First-principles data

Compound, Space group, System, Theory, Remark, Formation energy per atom [eV atom⁻¹], measured
Mg3Zn3SSe5, Cm, 1 + 1 superlattice, PBEsol+D3, doubtful: it includes the strain energy of another functional's geometry, -0.94, -
Sn4S2SeTe, Pm, -, TPSS, doubtful: it includes the strain energy of another functional's geometry, -0.43, -
HfZr3C2N2, Cmmm, 1 + 1 superlattice, DFT-r2SCAN, -, -1.60, -
β-trimagnesium diarsenide, No. 164, -, WC, -, -0.62, "Mg3As2 (cubic, Ia-3): formation enthalpy = -421 kJ/mol"
MgCdO2, P-4m2, -, DFT-PBEsol, -, -1.84, -
MgFeS2O8, No. 12, 1/1 SL, DFT-PBE, -, -1.60, -
Mo6AlIr, No. 200, 1/1 SL, DFT-r2SCAN, -, -0.18, -
ZnPbHg2S2Te2, No. 156, 2/2 SL, PET-MAD-S 1.6 (machine-learned potential), -, -0.33, -
YAlGe, No. 63, -, DFT-PBE, -, -0.67, -
TaNbVC2, R3m, -, MACE-MPA-0 (machine-learned potential), -, -0.53, -
antifluorite disodium selenide, -, -, rSCAN, doubtful: it includes the strain energy of another functional's geometry, -1.24, formation enthalpy = -343 kJ/mol (reaction calorimetry in liquid ammonia)
InAlO3, No. 194, -, DFT-r2SCAN, doubtful: it includes the strain energy of another functional's geometry, -2.59, -
chalcopyrite silver selenogallate, No. 122, -, DFT-PBEsol, -, -0.41, "formation enthalpy = -239.4 kJ/mol (298 K, EMF)"
HfZrCN, No. 6, 2/2 SL, DFT-PBEsol, doubtful: it includes the strain energy of another functional's geometry, -1.53, -
SnGeSSe, No. 6, -, MS2, doubtful: it includes the strain energy of another functional's geometry, -0.33, -
MnP-type palladium monosilicide, No. 62, -, DFT-PBEsol, -, -0.63, formation enthalpy = -57.7 kJ/mol (298 K)
HgGeO3, No. 167, -, MACE-MPA-0 (machine-learned potential), -, -1.07, -
HgMgSeTe, Pmm2, -, DFT-PBE, -, -0.60, -
Fe2CoAg, No. 47, -, DFT-PBE, -, 0.23, -
MgCdZn2S4, No. 156, 2/2 SL, DFT (LDA), -, -0.96, -
SnO2 (tin(IV) oxide), -, freestanding sheet, r2SCAN+D3(BJ), doubtful: it includes the strain energy of another functional's geometry, -1.63, -
ZrTiSiGe, No. 6, -, PET-MAD-S 1.6 (machine-learned potential), -, -0.81, -
Ni2SnBi, No. 164, 4/4 SL, DFT-PBEsol, -, -0.17, -
Ga2AlInN2As2, P3m1, 1 + 1 superlattice, DFT-PBEsol, -, -0.04, -
TaMoW6, No. 166, 2/2 SL, DFT-r2SCAN, -, -0.05, -
TiTaMo2, No. 12, -, r2SCAN+SOC, doubtful: it includes the strain energy of another functional's geometry, -0.08, -
NbAs (niobium monoarsenide), No. 109, -, MACE-MPA-0 (machine-learned potential), -, -0.65, -
NbN (niobium(III) nitride), No. 109, -, SCAN, doubtful: it includes the strain energy of another functional's geometry, -1.33, NbN (phase not stated): formation enthalpy = -246.86 kJ/mol (298 K)
Sc2AlN3, No. 71, -, DFT-PBEsol, doubtful: it includes the strain energy of another functional's geometry, -1.73, -
Li2Ag4SnGe, No. 123, 1/1 SL, vdW-DF-C09, doubtful: it includes the strain energy of another functional's geometry, -0.20, -
MnFeCo, No. 107, -, DFT-PBE, "doubtful: the cells may be in different spin or electronic states, so their differences needn't come from the stated change", 0.07, -
PtRuNi2Si4, No. 6, -, revPBE, doubtful: it includes the strain energy of another functional's geometry, -0.54, -